## CoNbO4 (space group C2/m)
HSE results
theoretical smallest direct band-gap energy Eg,dir: 3.37 eV

## CuNbO3 (space group R-3)
HSE results
theoretical smallest direct band-gap energy Eg,dir: 2.41 eV
observed: CuNbO3 (C2/m): smallest direct gap 2.09 eV (powder, diffuse reflectance)

## CuRh(SO4)2 (space group C2/m)
HSE results
theoretical smallest direct band-gap energy Eg,dir: 2.13 eV
theoretical band gap with SOC: 2.08 eV
ρ: 3.76 g/cc
formation energy ΔEcp relative to the most competing phases: 36 meV per atom

## Rb2MoO4 (space group C2/m)
HSE results
theoretical smallest direct band-gap energy Eg,dir: 6.11 eV

## ZnCN2 (space group I-42d)
r²SCAN results
theoretical smallest direct band-gap energy Eg,dir: 4.25 eV

## RbIn3O5 (space group Pnma)
HSE results
theoretical smallest direct band-gap energy Eg,dir: 3.01 eV
theoretical band gap with SOC: 3.01 eV

## Ca5NbN5 (space group Pbcm)
HSE results
theoretical smallest direct band-gap energy Eg,dir: 2.60 eV

## thortveitite-type Cd2As2O7 (space group C2/m)
HSE results
theoretical smallest direct band-gap energy Eg,dir: 4.20 eV
theoretical band gap with SOC: 3.72 eV
ρ: 5.30 g/cc
formation energy ΔEcp relative to the most competing phases: -5 meV per atom

## AgCd2GaTe4 (space group I-42m)
HSE results
theoretical smallest direct band-gap energy Eg,dir: 1.41 eV

## B2F4 (space group P21/c)
HSE results
theoretical smallest direct band-gap energy Eg,dir: 6.79 eV

## Zn2In2O5 (space group R3m)
HSE results
theoretical smallest direct band-gap energy Eg,dir: 2.47 eV
theoretical band gap with SOC: 2.46 eV
ρ: 6.29 g/cc
formation energy ΔEcp relative to the most competing phases: 86 meV per atom
observed: Zn2In2O5 (phase not stated): band gap 2.9 eV (3.6e+20 carriers per cm³)

## double perovskite Ba2MnMoO6
r2SCAN+U results
theoretical smallest direct band-gap energy Eg,dir: 1.53 eV
theoretical band gap with SOC: 1.53 eV

## PbBiO2I (space group Cmcm)
HSE results
theoretical smallest direct band-gap energy Eg,dir: 3.36 eV

## SrMnBiF (space group P4/nmm)
HSE results
theoretical smallest direct band-gap energy Eg,dir: 1.37 eV

## Hg3(AsO4)2 (space group Cmce)
HSE results
theoretical smallest direct band-gap energy Eg,dir: 2.57 eV
ρ: 7.32 g/cc
formation energy ΔEcp relative to the most competing phases: 62 meV per atom

## SrThN2 (space group R-3m)
r2SCANh results
theoretical smallest direct band-gap energy Eg,dir: 1.84 eV
theoretical band gap with SOC: 1.53 eV
ρ: 7.92 g/cc
formation energy ΔEcp relative to the most competing phases: -182 meV per atom

## Na2PbO2 (space group Pbcn)
HSE results
theoretical smallest direct band-gap energy Eg,dir: 3.36 eV
theoretical band gap with SOC: 3.30 eV

## KTlBr4 (space group Pnna)
HSE results
theoretical smallest direct band-gap energy Eg,dir: 3.13 eV
ρ: 3.98 g/cc
formation energy ΔEcp relative to the most competing phases: -46 meV per atom

## rhombohedral Lu6MoO12
HSE results
theoretical smallest direct band-gap energy Eg,dir: 3.73 eV
ρ: 9.12 g/cc
formation energy ΔEcp relative to the most competing phases: 17 meV per atom

## LaVN3 (space group P21/c)
HSE results
theoretical smallest direct band-gap energy Eg,dir: 1.60 eV

## Gd2ZrO5 (space group P21/c)
HSE results
theoretical smallest direct band-gap energy Eg,dir: 5.53 eV
ρ: 7.30 g/cc
formation energy ΔEcp relative to the most competing phases: 39 meV per atom

## MgHgZn2S4 (space group I-42m)
HSE results
theoretical smallest direct band-gap energy Eg,dir: 2.66 eV
theoretical band gap with SOC: 2.64 eV
ρ: 4.57 g/cc
formation energy ΔEcp relative to the most competing phases: 18 meV per atom

## NdHBr2 (space group P63/mmc)
HSE results
remark: 4f levels left out
theoretical smallest direct band-gap energy Eg,dir: 4.63 eV

## RaTa8O14 (space group Pbam)
HSE results
theoretical smallest direct band-gap energy Eg,dir: 1.07 eV

## BaAu2S2 (space group I41/amd)
HSE results
theoretical smallest direct band-gap energy Eg,dir: 2.49 eV
observed: optical gap 2.49 eV (at an unstated temperature)

## LaHfSbO6 (space group P312)
HSE results
theoretical smallest direct band-gap energy Eg,dir: 5.30 eV
ρ: 6.86 g/cc
formation energy ΔEcp relative to the most competing phases: 31 meV per atom

## ErBiTe3 (space group R3m)
r2SCANh results
remark: 4f levels left out
theoretical smallest direct band-gap energy Eg,dir: 1.71 eV

## SmAl3Br12 (space group P3121)
HSE results
remark: 4f levels left out
theoretical smallest direct band-gap energy Eg,dir: 4.71 eV

## GeSe2 (space group Fdd2)
HSE results
theoretical smallest direct band-gap energy Eg,dir: 2.53 eV
observed: GeSe2 (P21/c): band gap 2.5 eV (crystalline)

## YMoN3 (space group C2/c)
HSE results
theoretical smallest direct band-gap energy Eg,dir: 3.24 eV

## Tl4SnSe4 (space group P21/c)
HSE results
theoretical smallest direct band-gap energy Eg,dir: 1.72 eV
observed: band gap 1.5 eV

## Mg2GaSbO6 (space group R3)
HSE results
theoretical smallest direct band-gap energy Eg,dir: 4.61 eV